Simulation summary

DFT-PBEsol gives B2Nb2SO7 [Cm] (-3% biaxial strain in the (010) plane, other dimensions held) a hole mass (harmonic mean over directions) of 1.262 m_e, an energy relative to the unstrained cell of 31.05 meV/atom and a mean in-plane stress, positive in tension of -17.21 GPa. DFT (LDA) gives the tantalum rhenium sulfide TaReS4 [P-6m2] a volume of 17 Å³/atom. PET-OMAD-S (machine-learned potential) predicts that Br3Cs4Sb3 [Cm] (remark: without LO-TO splitting) has a highest zone-center phonon frequency of 218 cm-1. DFT-PBEsol gives the gallium chloride GaCl2 [Pnna] (+3% (001) biaxial strain) (remark: doubtful) a lattice constant c of 9.380 Å and a strain normal to the (001) plane of -1.222 %. Experimentally, GaCl2 (Pnna) has a = 7.223, b = 9.721, c = 9.542 Å (diffraction, on the paper's own axes). PBEsol+U gives the strontium zirconium lead oxide Sr2ZrPbO6 [Amm2] a calculated smallest direct gap of 1.177 eV. DFT-r2SCAN predicts that the rubidium nickel zinc oxide Rb2Ni4Zn2O7 [P42/mnm] has a net magnetic moment of 0.0 μB/atom. r2SCAN+SOC predicts that GeSiTi [Fdd2] has a density of states within about 0.2 eV of the Fermi level of 0.345 states/eV per atom. DFT-PBE predicts that ordered Hf0.5Zr0.5O2 [P-4m2] (uniaxial ε_[001] = -1.5%, ε⊥ = 0) has a mean distance to the nearest neighbour of 2.082 Å, a shortest distance from Zr to its first shell of neighbours of 2.082 Å and a longest distance from Zr to its first shell of neighbours of 2.082 Å.